First-principles data

Within HSE06 hybrid DFT, LaInSe in P4/nmm is found to have a calculated band gap of 0.0 eV. In the lab, PbO (P4/nmm) shows a band gap of 1.94 eV (an indirect gap, at 300 K, by optical absorption, on a single crystal). α-PbO in P4/nmm was studied in HSE06 hybrid DFT, where its calculated band gap equals 1.9 eV. NaCu2ScSi2Se6 in C2 was studied in r²SCAN+rVV10, where its calculated band gap equals 1.6 eV. Within r2SCAN meta-GGA, CsRbBa3Mo3Re2O20 in C2 is found to have a calculated band gap of 3.7 eV. In the lab, CsAgTeS3 (β-KAgTeS3 type) shows a band gap of 2.4 eV. CsAgTeS3 in P21/c was studied in HSE06 hybrid DFT, where its calculated band gap equals 2.8 eV. Within HSE06 hybrid DFT, Bi24O37 in P1 is found to have a calculated band gap of 2.3 eV. Measurements on TiO2 (phase not stated) find a band gap of 3.2 eV (pure). TiO2 in C2/m was studied in HSE06 hybrid DFT, where its calculated band gap equals 4.1 eV. In the lab, Cu2Nb8O21 (C2/m) shows a band gap of 1.65 eV (powder, UV-vis diffuse reflectance). Cu2Nb8O21 in C2/m was studied in HSE06 hybrid DFT, where its calculated band gap equals 2.3 eV. Within HSE06 hybrid DFT, Tl4MoO5 in I-4 is found to have a calculated band gap of 2.6 eV. Rh2Ti2V2N3 in P-3m1 was studied in r2SCAN meta-GGA, where its calculated band gap equals 0.0 eV. Within HSE06 hybrid DFT, NaMg2GaTe4 in I-42m is found to have a calculated band gap of 2.7 eV. Within vdW-DF3-opt2, In3W2Se7 in P-6 is found to have a calculated band gap of 1.1 eV. Within HSE06 hybrid DFT, YSb3Se6 in P21/m is found to have a calculated band gap of 1.0 eV. BeAl15Hf7AsO40 in P1 was studied in r²SCAN0, where its calculated band gap equals 7.2 eV. Within HSE06 hybrid DFT, YCu2ScTeSe3 in Pm is found to have a calculated band gap of 1.2 eV. Li4Ta3Mo4Re3N16 in Amm2 was studied in r2SCAN meta-GGA, where its calculated band gap equals 0.5 eV.